crystal; symmetry; system; lab value; functional; result
Co2TaAl; Fm-3m; -; -; DFT (PBEsol); K_0 220 GPa
MnV11N6H2; Cm; -; -; r2SCAN meta-GGA; "ρ 6.17 g/cm3; D(E_F) 0.54 per eV per atom"
RaRhCuH6; P213; -; -; r2SCAN meta-GGA; calculated electronic band gap 1.83 eV
Ca2MoO5; P21/c; no spin; -; r2SCAN meta-GGA; "ρ 3.71 g/cm3; crystal binding energy relative to isolated atoms 5.86 eV/atom"
BiScIrO6(01-15) slab; R3; -; -; r2SCAN meta-GGA; specific surface energy 0.83 J m-2
FeF3; I-4; -; "FeF3 (Fd-3m): ordered moment 3.32 μB (for Fe, by neutron scattering); FeF3 (R-3c): saturation magnetisation 0.004 T (300 K, weak ferromagnetic moment)"; r²SCAN+U; "maximum on-site magnetic moment 3.91 μ_B; saturation magnetization 0.00 T; ferromagnetic stabilization energy relative to the lowest competing magnetic order -90 meV per magnetic atom"
RuTa3S8; Imm2; -; -; optB86b-vdW; average volume per atom 18.6 Å³/atom
RbLiFe2O4; P21/c; -; -; r²SCAN+U; magnetization M 0.00 μB per atom
Co2In2Si3; P-3m1; no spin; -; r2SCAN meta-GGA; "ρ 6.39 g/cm3; crystal binding energy relative to isolated atoms 4.28 eV/atom; D(E_F) 0.321 per eV per atom"
CuZnGaSe2S; C222; -; -; HSE06 hybrid DFT; formation energy from the elements -0.73 eV/atom
AgAl3As2Se2; P-4m2; -; -; r2SCAN meta-GGA; average volume per atom 23.8 Å³/atom
orthorhombic V2C; -; -; V2C (phase not stated): formation enthalpy -146 kJ/mol, or -0.504 eV/atom (298 K); r2SCAN meta-GGA; formation energy from the elements -0.56 eV/atom
Fe2N; P-1; -; -; r2SCAN meta-GGA; "elastic shear modulus 78 GPa; modulus of elasticity in tension 203 GPa"
YMnNiSi2; P4/nmm; -; -; r2SCAN meta-GGA; average volume per atom 15.8 Å³/atom
Ba3GaAs3; Pnma; -; volume 32.41 Å³/atom (200 K, diffraction); HSEsol; average volume per atom 31.8 Å³/atom
MnAlSi; I4mm; -; -; r2SCAN meta-GGA; formation energy from the elements -0.29 eV/atom
Be3Sb2P4; R-3m; -; -; r²SCAN+rVV10; "ρ 4.13 g/cm3; energy relative to competing phases 371 meV/atom; crystal binding energy relative to isolated atoms 3.41 eV/atom; D(E_F) 0.34 per eV per atom"
K2RuNbO6; Fm-3m; -; -; HSE06 hybrid DFT; "calculated minimum direct band gap 1.12 eV; ρ 5.07 g/cm3; energy relative to competing phases 36 meV/atom"
La2Th3; Immm; -; -; r²SCAN+rVV10; K_0 38 GPa
MgPo; F-43m; -; -; r²SCAN+rVV10; K_0 33 GPa
Ni2PtO4; Pbam; -; -; r²SCAN+U; K_0 181 GPa
Mg2AlNbO6; R3; -; -; G0W0 from r²SCAN; calculated minimum direct gap minus fundamental gap from G0W0, excluding exciton binding 0.10 eV
Na4HgNiO3; P4/mmm; -; -; r2SCAN meta-GGA; "ρ 4.73 g/cm3; energy relative to competing phases 88 meV/atom; crystal binding energy relative to isolated atoms 3.13 eV/atom"
Na2BeO2; Ibam; -; -; HSE06 hybrid DFT; calculated minimum direct band gap 5.72 eV